First-principles data

Q: What does EAM (force field) give for Ni3Fe [Pmmn] (+1.5% shear strain between [100] and [001])?
A: The energy relative to the unstrained cell is 0.566 meV/atom and the shear stress is 1.141 GPa.

Q: What does PET-OMat-S (machine-learned potential) give for NiMn [R-3m]?
A: The volume is 10.7 Å³/atom.
Experimentally, NiMn (P4/mmm) has a volume of 11.89 Å³/atom (diffraction).

Task: estimate the DFT (PBEsol) result for HfZrAl6 [I4mm].
Answer: lattice constant a 3.977 Å, lattice constant c 17.12 Å, density 5.294 g/cm³ and mean distance to the nearest neighbour 2.813 Å

Q: What does hybrid DFT (HSE06) give for YSc6InN8 [Pm]?
A: The calculated smallest direct gap is 1.222 eV.

Q: What does TPSS give for CSi7 [P-43m, #215]?
A: The density of states within about 0.2 eV of the Fermi level is 0.053 states/eV per atom.

Task: estimate the bond-order (force field) result for ZnTe (zinc telluride) [F-43m, #216].
Answer: volume 27.4 Å³/atom
Measurements on it find a volume of 28.22 Å³/atom (diffraction).

Q: What does DFT (PBE) give for Sn5As3 [R3m]?
A: The formation energy is 0.01 eV/atom.

Q: What does DFT (PBEsol) give for a 2D slab of Mo2SeTe3 (remark: doubtful)?
A: The ionization potential is 5.14 eV.

Q: What does HSE06@PBE give for Ga2AlP3 [Cc, #9] (+0.75% uniaxial strain along [001])?
A: The calculated smallest direct gap is 2.714 eV.

Q: What does DFT (PBE) give for Al4PN3 [P-43m, #215] (remark: without LO-TO splitting)?
A: The highest zone-center phonon is 578 cm-1.

Q: What does DFT (PBEsol) give for Sr2GaMnO5F [Pmmm, #47] (remark: not the ground state)?
A: The longest distance from Sr to its first shell of neighbours is 2.806 Å.

Task: estimate the SevenNet-0 (machine-learned potential) result for HfNb5N6 [C2/m, #12] (-1.5% uniaxial strain along [100]).
Answer: energy relative to the unstrained cell 1.678 meV/atom and uniaxial stress, positive in tension -3.270 GPa

Q: What does SCAN give for InS [Fm-3m] (remark: doubtful: it includes the strain energy of another functional's geometry)?
A: The formation energy is -0.51 eV/atom.
Measurements on InS (Pnnm) find a formation enthalpy of -138.1 kJ/mol, or -0.7157 eV/atom (298.15 K).

Task: estimate the DFT (PBE) result for Ta2SiGe [Pmmm, #47] (at 1.5 GPa).
Answer: calculated band gap 0.00 eV

Q: What does DFT-LDA give for Sb4SeTe5 [P1, #1] (+0.5% biaxial strain in the (010) plane)?
A: The energy relative to the unstrained cell is 0.295 meV/atom and the mean in-plane stress, positive in tension is 0.310 GPa.

Q: What does DFT (PBE) give for CdZn2Se3 [P3m1, #156]?
A: The volume is 25.6 Å³/atom.